Task: estimate the r2SCAN result for SnGaLa$_{2}$ (space group #38).
Answer: D(E) averaged from about 0.2 eV below to about 0.2 eV above E$_{F}$ 0.940 states/eV per atom, mean Fermi speed 2.480 10⁵ m/s, direction-averaged Drude plasma frequency 2.708 eV and directionally averaged resistivity–mean free path product 20.74 10⁻¹⁶ Ω m²

Task: estimate the PBEsol result for MgHgF4 (space group P4/mmm).
Answer: enthalpy of formation -2.38 eV atom⁻¹

Task: estimate the PET-OMAD-S (machine-learned potential) result for SnAuNi$_{2}$ (space group #225).
Answer: volume 14.1 Å^3/atom

Task: estimate the AM05 result for PtTiSi (space group #216) (ε$_{biax}$ = +0.5% in the (001) plane).
Answer: volume 16.6 Å^3/atom

Task: estimate the PBEsol result for Ni$_{6}$Ge$_{2}$Si (space group #174).
Answer: elastic stiffness constant C$_{33}$ 200.9 GPa, elastic stiffness constant C$_{44}$ 94.77 GPa, Poisson's ratio (Voigt–Reuss–Hill average) 0.342, polycrystalline longitudinal elastic wave velocity v$_{l}$ 5.846 km s⁻¹, polycrystalline shear wave velocity 2.864 km s⁻¹ and θ$_{D}$ from elastic constants 427.2 K

Q: What does HSE12 give for AlRhIrTi (space group #119)?
A: The calculated VBM–CBM gap is 0.00 eV.

Q: What does PBEsol+SOC give for MnS (space group #36)?
A: The net spin moment is 0.00 μB per atom.

Q: What does PBEsol give for KPS (space group P21/m) (remark: doubtful: the gap is so narrow that the bands may be inverted)?
A: The m$_{h}$* (harmonic average over directions) is 0.416 m0.

Q: What does PBEsol give for PdTaGe$_{2}$ (space group #129)?
A: The volume is 15.8 Å^3/atom.

As measured, V (Im-3m) has a volume of 13.72 Å³/atom (diffraction).
Task: estimate the LDA result for V (space group #191).
Answer: volume 12.7 Å^3/atom

Task: estimate the TM result for ordered SrGaAlTe$_{0.5}$S$_{3.5}$ (space group #8) (+2.4% axial strain along [100] at fixed cross-section) (remark: doubtful: the cell isn't fully relaxed).
Answer: tension-positive uniaxial stress 1.343 GPa

Q: What does SevenNet-0 (machine-learned potential) give for ordered InP$_{0.5}$As$_{0.5}$ (space group #156) (ε$_{biax}$ = +2.4% in the (0001) plane)?
A: The energy difference ΔE with respect to the unstrained lattice is 8.286 meV atom⁻¹ and the half-trace of the in-plane stress tensor (compression negative) is 1.860 GPa.

Q: What does WC give for Ti$_{2}$N (space group #164)?
A: The calculated VBM–CBM gap is 0.00 eV.

Task: estimate the rMS-RPBEl result for ZnAuY$_{2}$ (space group #123).
Answer: volume 23.1 Å^3/atom

Q: What does MACE-MPA-0 (machine-learned potential) give for AlMnMg (space group #47)?
A: The highest Γ-point phonon frequency of the simulation cell is 342.8 1/cm.

Task: estimate the LDA result for Al3Te2Se (space group C2/m) (remark: doubtful: the cell and its end members may not have kept one structure).
Answer: E$_{mix}$ (ref. AlTe and AlSe, both Fm$\bar{3}$m) 15.74 meV atom⁻¹

Task: estimate the MACE-MPA-0 (machine-learned potential) result for Ni3C (space group R-3c) (+2% uniaxial strain along [11-20], other dimensions held).
Answer: energy difference ΔE with respect to the unstrained lattice 3.596 meV atom⁻¹ and tension-positive uniaxial stress 5.750 GPa

Task: estimate the PBEsol result for GaIn$_{2}$As$_{3}$ (space group #44).
Answer: enthalpy of formation -0.22 eV atom⁻¹

Task: estimate the optB86b-vdW result for Ti$_{3}$Si (space group #223).
Answer: enthalpy of formation -0.47 eV atom⁻¹

Experiment gives SrTiO3 (perovskite) a band gap of 3.2 eV (n-type anode, band-gap light photon energy).
Task: estimate the HISS result for SrTiO3 (space group R-3) (+3% biaxial strain in the (10-10) plane, other dimensions held).
Answer: calculated VBM–CBM gap 6.00 eV

Q: What does PBEsol give for L-Mg$_{2}$NF?
A: The calculated minimum direct energy gap is 2.266 eV.

Q: What does r2SCAN give for PbCs$_{2}$BrI$_{3}$ (space group #71)?
A: The lattice parameter along the a axis is 5.934 Å, the lattice parameter b is 6.259 Å, the c lattice constant is 19.47 Å, the calculated density is 4.287 g/cm³, the mean nearest-neighbour distance is 3.311 Å and the average distance d$_{avg}$ from Cs to the 9 nearest atoms is 4.162 Å.

Task: estimate the PET-OMat-S (machine-learned potential) result for PtTa$_{2}$ (space group #139).
Answer: lowest zone-centre optic mode frequency (negative when imaginary) 87.94 1/cm

Q: What does r2SCAN+D3(BJ)-ATM give for MgZnSn2As4 (space group I-4) (-1% biaxial strain in the (100) plane)?
A: The calculated VBM–CBM gap is 0.67 eV.